First-principles data

At the LDA level, ordered TiSe1.5Te0.5 in P-6m2 (+1.2% strain applied along the [0001] axis) shows a density of states within about 0.4 eV of the Fermi level of 0.672 states/eV per atom.
According to DD-RSH-CAM, beta-PbO in Pbcm has a calculated band gap of 3.26 eV. When it is measured, the band gap is 2.7 eV (at an unstated temperature).
According to optB88-vdW, TaMo6Cr in Cmmm has a density of states within about 0.2 eV of the Fermi level of 0.651 states/eV per atom.
According to MVS, RaCaScNbO6 in F-43m (remark: doubtful) has an electron effective mass of 0.67 m_e.
According to r²SCAN, Sr2Au6Sn in C2/m has a volume of 23.2 Å³/atom.
At the r²SCAN level, TiAgSi2 in P4/nmm shows an elastic constant C33 of 179.4 GPa, an elastic constant C44 of 74.90 GPa, a Poisson's ratio (Hill average) of 0.267, a longitudinal speed of sound in a polycrystal of 6.194 km/s, a transverse speed of sound in a polycrystal of 3.491 km/s and an elastic Debye temperature of 466.2 K.
At the HSE06 level, Pb5CdSe3Te3 in P3m1 shows a calculated band gap of 0.99 eV.
At the r²SCAN+rVV10 level, MnS6F2 in C2/m (FM) shows a calculated band gap of 1.62 eV.